Simulation summary

We ran PET-MAD-S 1.6 (machine-learned potential) on ZnTlGaO4 (R3m) (at 1.5 GPa) and found that its average volume per atom is 12 Å³ per atom.
When KNbH3 (Pm-3m) (+1% biaxial strain in the (111) plane) is calculated with DFT (PBEsol) (remark: without LO-TO splitting), the highest optical phonon frequency at Γ is 1396 cm-1.
When WCl6 (Im-3m) (+1% biaxial strain in the (001) plane) is calculated with rev-vdW-DF2, the elastic strain energy is 0.165 meV/atom and the average in-plane normal stress (+ tensile, − compressive) is 0.194 GPa.
We ran rigid-ion Morse (force field) on lithium scandate (LiScO2) (No. 92) and found that its incompressibility is 79 GPa.
When barium-I is calculated with SevenNet-0 (machine-learned potential), the C11 is -6.69 GPa, the C12 is 16.97 GPa and the C44 is 16.18 GPa. In experiments on it, the C11 is 12.6 GPa (single crystal), the C12 is 8 GPa (single crystal) and the C44 is 9.5 GPa (single crystal).
When B4 magnesium sulfide is calculated with r2SCAN meta-GGA, the average volume per atom is 23 Å³ per atom. Measurements on MgS (Fm-3m) find a volume of 17.61 Å³/atom (diffraction).
When Tl3ClBr2 (No. 187) (+3.38% shear deformation between [0001] and [1-100]) is calculated with DFT (PBEsol), the calculated smallest direct gap is 1.639 eV.
We ran GFN1-xTB (tight binding) on ordered Si0.5Ge0.5 (No. 119) and found that its minimum optical phonon frequency ω_min at the Γ point (imaginary modes negative) is 93.86 cm-1.
When TiSnS3Se (No. 156) ((0001) biaxial strain, ε = +1.6%) is calculated with rev-vdW-DF2 (remark: doubtful: the gap is so narrow that the bands may be crossed or inverted), the calculated smallest direct gap is 0.304 eV.
When HfZrSe4 (P21/m) (-1% uniaxial strain along [100]) is calculated with HSE06@PBE, the calculated bandgap energy is 1.5 eV.
When titanium nitride (TiN) (No. 139) (pressurized to 10 GPa) is calculated with PET-OMat-S (machine-learned potential), the average volume per atom is 9 Å³ per atom. As measured, TiN (Fm-3m) at ambient pressure has a volume of 9.49 Å³/atom (diffraction).
When 4H-SiC (P63mc) is calculated with non-SCC DFTB (tight binding), the minimum optical phonon frequency ω_min at the Γ point (imaginary modes negative) is 202.7 cm-1.
When Mg2Zn5O7 (No. 8) is calculated with DFT (PBEsol), the formation energy is -1.8 eV/atom.
When ZrTiSi2 (Pmmn) is calculated with r²SCAN+rVV10, the calculated bandgap energy is 0.0 eV.
When palladium ditelluride (PdTe2) (No. 205) is calculated with DFT (PBE), the average volume per atom is 25 Å³ per atom. In the lab, PdTe2 (P-3m1) shows a volume of 23.90 Å³/atom (113 K, diffraction).
When InGaO3 (No. 12) (pressurized to 4 GPa) is calculated with r2SCAN meta-GGA, the electron effective mass is 0.22 m0.
When Heusler YCu2In (No. 225) is calculated with PBE+U, the average volume per atom is 18 Å³ per atom. In the lab, YCu2In (Fm-3m) shows a volume of 17.98 Å³/atom (diffraction).
When NbVS3Te (P3m1) is calculated with r2SCAN meta-GGA, the D(E) averaged from about 0.2 eV below to about 0.2 eV above E_F is 0.387 states/eV per atom, the spin polarization around the Fermi energy is 53.48 % and the maximum atom-resolved spin moment is 0.902 μ_B.
When CoAuNi2Si4 (No. 6) is calculated with PW91, the average volume per atom is 13 Å³ per atom.
When Ba3HfTi2O9 (No. 38) is calculated with SevenNet-l3i5+D3(BJ) (machine-learned potential), the shear modulus (VRH average) is 81.78 GPa, the Young's modulus E in the Hill approximation is 202.3 GPa, the VRH Poisson's ratio is 0.237, the polycrystalline P-wave velocity is 5.956 km s⁻¹, the speed of sound (shear waves, polycrystal) is 3.498 km s⁻¹ and the Debye characteristic temperature from elastic data is 481.9 K.
We ran HSE06@PBE on Zn2CdO3 (No. 36) ((001) biaxial strain, ε = +1%) and found that its calculated smallest direct gap is 1.833 eV.
When L21 Ni2MnSn is calculated with DFT (PBEsol), the formation energy is -0.2 eV/atom. Experimentally, it has a formation enthalpy of -118.8 kJ/mol (298 K, direct reaction calorimetry).
We ran PET-OMAD-S (machine-learned potential) on V6SbN2 (No. 149) and found that its average volume per atom is 13 Å³ per atom.
When ZrNbN2 (No. 141) ((001) biaxial strain, ε = +1%) is calculated with optB88-vdW, the electronic density of states at the Fermi level N(E_F) is 0.459 states/eV per atom.
We ran DFT (PBEsol) on TaWMo2N4 (No. 156) (-1.5% [0001] uniaxial strain) and found that its average volume per atom is 10 Å³ per atom.
When ordered SrGa1.5Al2.5 (No. 3) is calculated with r2SCAN meta-GGA, the D(E) averaged from about 0.2 eV below to about 0.2 eV above E_F is 0.209 states/eV per atom.
When Pb3ZrTi2O9 (No. 6) is calculated with r2SCAN meta-GGA (remark: doubtful: it includes the strain energy of another functional's geometry), the formation energy is -2.7 eV/atom.
When Pb2Ga2Te5 (P-3m1) is calculated with r²SCAN+rVV10, the density ρ is 7.295 g/cm³, the mean nearest-neighbour distance is 2.969 Å, the unit-cell edge length a is 4.212 Å and the Pb-site bond length averaged over the 6 nearest neighbours is 3.183 Å.
We ran AM05 on CuAl (No. 166) and found that its average volume per atom is 13 Å³ per atom. As measured, CuAl (C2/m) has a volume of 14.03 Å³/atom (diffraction).
We ran rev-vdW-DF2 on GeBi2Sb2Te7 (No. 164) and found that its formation energy is -0.2 eV/atom.
When perovskite rubidium manganese fluoride ((001) biaxial strain, ε = -3%) is calculated with PET-OMat-S+D3(BJ) (machine-learned potential), the elastic strain energy is 11.94 meV/atom and the average in-plane normal stress (+ tensile, − compressive) is -4.334 GPa.
When a nanosheet of Tl4O3 (under an in-plane biaxial strain of +2%) is calculated with DFT-LDA, the conduction band minimum below the vacuum level is 3.9 eV.